Simulation summary

formula, symmetry, method, resistivity ρ at 300 K [μΩ-cm], expt.
BaZn2Sn2, P4/nmm, r²SCAN, 21.8, -
CuGeMg, P4/nmm, GGA-PBEsol, 8.5, -
BeLaSi3Th, Fmmm, r²SCAN, 29.9, -
LiLuPd2, P4/mmm, r²SCAN, 10.9, -
CsCl-type IrSc, -, GGA-PBEsol, 3.2, -
N2OScZr2, I4/mmm, GGA-PBEsol, 15.6, -
Ni2Ga3, P-3m1, GGA-PBEsol, 7.3, -
rock-salt ThC, Fm-3m, GGA-PBEsol, 34.2, "resistivity = 25 μΩ cm (NaCl type, 298 K)"
CuSe2, R-3m, GGA-PBEsol, 24.3, -
AcSi3Ti, P6_3/mmc, r²SCAN, 27.4, -
GeHfS, P4/nmm, r²SCAN, 21.3, -
half-Heusler RuSbZr, -, r²SCAN, 62.8, -
Al5Ni2Zr, I4/mmm, GGA-PBEsol, 14.1, -
BaP2Ru2, I4/mmm, r²SCAN, 21.1, -
Mg2Hg, P-62m, GGA-PBEsol, 9.8, -
BaSn3, P6_3/mmc, r²SCAN, 41.4, "resistivity = 200 μΩ cm (single crystal, 300 K, four-probe)"